Simulation summary

crystal, space group, case, functional, calculated energy band gap [eV], measured
hexagonal In1 Mg2 N1, "P6_3/mmc, hexagonal", -, r²SCAN+rVV10, 0.00, -
AgCuScInO4, P3m1, no spin, HSE06, 1.71, -
orthorhombic Br3 Cd1 In1, "Cmcm, orthorhombic", -, HSE06, 3.18, -
rhombohedral ordered ScGa0.5Al0.5S3, "R3m, rhombohedral", -, HSE06+D3, 2.49, -
orthorhombic C7 Fe2 O7 S2, "Pnma, orthorhombic", -, r²SCAN+rVV10, 2.76, -
rhombohedral Ge1 Se1, "R3m, rhombohedral", -, HSE06+D3, 0.57, "Ge1 Se1 (orthorhombic, Pnma): band gap = 1.14 eV (single crystal)"
monoclinic O6 Tl2 W1, "C2/c, monoclinic", -, HSE06, 1.92, -
monoclinic Ba1 Bi2 O24 Ru8, "P2_1/m, monoclinic", -, r²SCAN+rVV10, 0.47, -
monoclinic Ag1 Al3 Au2 O6, "C2/m, monoclinic", -, G0W0 with spin-orbit coupling, 2.28, -
monoclinic Lu2 Mg1 O6 Si1, "P2_1/c, monoclinic", -, HSE06, 7.65, -
monoclinic Cu1 O13 S4, "C2/c, monoclinic", -, r²SCAN+U+rVV10, 2.22, -
triclinic S32 V17, "P1, triclinic", -, HSE06, 0.60, -
orthorhombic O7 Ta1 Y3, "C222_1, orthorhombic", -, HSE06, 5.22, -
ScAl4P5, Cmc21, -, HSE06 with spin-orbit coupling, 2.41, -
LiTl8YCu6F24, Pm-3, -, PBEsol, 0.28, -
monoclinic Ag1 Re1 Te4, "P2_1/c, monoclinic", -, r²SCAN+rVV10, 0.00, -